| Formula | Space group | System | Method | Remark | Result | measured |
|---|---|---|---|---|---|---|
| zinc selenide | - | - | GGA-PBEsol | - | volume 22.3 Å³/atom | volume 22.76 Å³/atom (diffraction) |
| CaF2-type nickel disilicide | - | ε_biax = -1.5% in the (110) plane | r2SCAN+rVV10 | - | volume 12.7 Å³/atom | unstrained NiSi2 (Fm-3m): volume 13.17 Å³/atom (diffraction) |
| tetragonal Sb2Al3N5 | I-4m2 | P = 3 GPa | optB88-vdW | - | electronic density of states near the Fermi level (within about 0.2 eV) 0.205 states/eV per atom | - |
| trigonal AcScTeO6 | P312 | uniaxially strained by +2% along [0001] | HSE | - | mean transverse normal strain -0.477 % | - |
| trigonal La3YS6 | P3m1 | - | r²SCAN | - | ΔH_f -2.43 eV atom⁻¹ | - |
| trigonal MgZn2S3 | P3m1 | P = 0.5 GPa | GGA-PBEsol | - | volume 20.1 Å³/atom | - |
| cubic AuZnIn | F-43m | - | GGA-PBEsol | without LO-TO splitting | highest-frequency Γ mode without LO–TO splitting 145 cm-1 | - |
| orthorhombic KRbCl2F2 | Cmcm | - | GGA-PBEsol | - | Voigt–Reuss–Hill shear modulus 8.66 GPa; VRH-averaged elastic modulus E 23.01 GPa; ω_max(Γ) of the simulation cell 430.5 cm-1; alloy formation enthalpy from the I4/mmm parent compounds RbClF and KClF 4.960 meV atom⁻¹; VRH Poisson's ratio 0.329; longitudinal sound speed in the polycrystalline material 3.481 km/s | - |